First-principles data

crystal  symmetry  system  theory  remark  result  lab value
Ir7Si  Fm-3m, no. 225  neutral interstitial boron, 32 atoms per supercell  r²SCAN  -  largest displacement of a host atom 0.582 Å  -
HgZnAu4Ge2S8  Pm, no. 6  -  r²SCAN  -  E_f -0.24 eV per atom  -
Zn2SSe  Pm, no. 6  neutral antisite sulfur on the selenium sublattice (site 3 of 3), 24 atoms per supercell, pure elements as reference  GGA-PBEsol  -  formation energy E_f -0.29 eV  -
Li2TeS3 (001)  P21/c, no. 14  t_film = 7.7 Å  N12-SX  -  EA 4.02 eV  -
Al2Ni2Co  -  (10-11)-oriented slab, slab thickness of about 9 Å, indexed in the ordered cell, Al atoms nearest the surface replaced with In  GGA-PBEsol  -  mean density of states in a window of roughly ±0.2 eV centred on EF 0.967 states/eV per atom  -
CoCaSb2  -  (101)-oriented slab, approximately 8 Å thick, indexed in the unit cell of the ordered structure  GGA-PBEsol  -  total magnetic moment per atom 0.00 μ_B/atom  -
Ti3Se4  C2/m, no. 12  -  HISS  -  mean density of states in a window of roughly ±0.2 eV centred on EF 0.333 states/eV per atom  -
Ruddlesden–Popper Mn2Ca3O7  Cmc21, no. 36  -  HLE16  not the ground state  largest on-site spin moment 3.437 μ_B  -
Ru3Co3Rh2  Pmm2  -  GGA-PBEsol  -  E_f 0.07 eV per atom  -
high-temperature WLa2O6  -  -  HSE06  -  calculated direct gap Eg,dir 4.413 eV  -
Sr3GeO  Pnma  Sb substituting for Ge, 12.5% Sb  r²SCAN  -  a 7.147 Å; lattice parameter b 10.12 Å; c-axis length 7.152 Å; mean dopant–neighbour distance over the 8 closest atoms 3.500 Å; volumetric strain based on volume per atom 0.234 %  -
Zn3SrHg4O8  R-3m, no. 166  -  GGA-PBEsol  -  K0 97 GPa  -
YGa3Al2  P-3m1  (10-10) surface, 15.7 Å film  HSE06  -  calculated electronic band gap 0.00 eV  -
PbZr2Ba3O9  P-3m1, no. 164  -  mBEEF  doubtful  direction-averaged hole mass mh (harmonic mean) 1.334 m_0  -
B2 CoTi  Pm-3m, no. 221  chromium dopant on a titanium site, 1 of 16 replaced  r²SCAN  -  mean density of states in a window of roughly ±0.4 eV centred on EF 0.575 states/eV per atom; degree of spin polarisation around EF 63.64 %; total spin moment ms of the cell 16.58 μ_B; largest on-site spin moment 2.939 μ_B  -
CaGe2O5  Pbam, no. 55  iron dopant on a germanium site (6-fold site), 1 of 8 replaced  GGA-PBEsol  doubtful  ΔE_sub 1.44 eV  -
UCs2I6  P-3m1, no. 164  -  HISS  doubtful  calculated electronic band gap 3.27 eV  -
Mg3Ba (110)  Fm-3m, no. 225  t_film = 22.0 Å  r²SCAN  -  surface energy 0.52 J/m^2  -
Ga4In8Sb5P7  C2, no. 5  -  PET-OMAD-S (machine-learned potential)  -  K0 56 GPa  -
SnPb6PTe6  P1, no. 1  well-separated dopants  rev-vdW-DF2  -  calculated largest energy gap near the Fermi level 0.521 eV; calculated HOMO-LUMO energy gap ΔEHL 0.000 eV  -
Zn3Ti2Hf (110)  P4/mmm, no. 123  t_film = 8.9 Å  GGA-PBEsol  -  work function φ 4.51 eV  -
Sn3In2Ba3  Cmcm, no. 63  -  HSE06  -  E_f -0.64 eV per atom  -
SnHfO4  P2/c, no. 13  -  r2SCAN+D3(BJ)  -  E_f -2.85 eV per atom  -
AuPd2Ca3 (110)  P4/mmm, no. 123  t_film = 9.9 Å  SCAN+rVV10  doubtful  mean density of states in a window of roughly ±0.2 eV centred on EF 0.309 states/eV per atom  -
hexagonal gallium monotelluride  -  -  r2SCAN0  -  calculated largest energy gap near the Fermi level 1.692 eV; calculated HOMO-LUMO energy gap ΔEHL 1.692 eV  GaTe (P63/mmc): smallest direct gap = 1.45 eV (film, optical transmission)
Ba3Mo2O9  R-3c  -  HSE06+BSE  -  binding energy Eb of the lowest-energy direct exciton 1.181 eV; refractive index at 589 nm including excitonic effects 2.182  -
ZnPt6Sb  P4/mmm, no. 123  silver dopant on a platinum site (next to 8 Pt, 2 Sb and 2 Zn), 1 of 24 replaced  HSE06  -  mean density of states in a window of roughly ±0.4 eV centred on EF 0.336 states/eV per atom  -
tetradymite-type Bi2Te2Se  -  -  r2SCAN+D3(BJ)  -  calculated largest energy gap near the Fermi level 0.555 eV; calculated HOMO-LUMO energy gap ΔEHL 0.555 eV  band gap = 0.3 eV (n-type)
BiSb3P4S4  P1, no. 1  -  r2SCAN+rVV10  -  average volume per atom 26.6 Å³/atom  -
Ag2GeSTe2  Cm  Hg substituting for Ag, 1 in 12  r2SCAN+D3(BJ)-ATM  doubtful: it includes the strain energy of another functional's geometry  ΔE_sub 0.13 eV  -
Ba2CN2I2 (010)  C2/m, no. 12  t_film = 11.9 Å  HISS  doubtful: the cells may differ in a second way, such as a distortion that only some of them made, so their differences needn't come from the stated change  calculated electronic band gap 4.56 eV  -
NiGaV6  Pm-3, no. 200  -  r²SCAN  -  mean density of states in a window of roughly ±0.4 eV centred on EF 1.112 states/eV per atom; degree of spin polarisation around EF 17.25 %; largest on-site spin moment 0.380 μ_B  -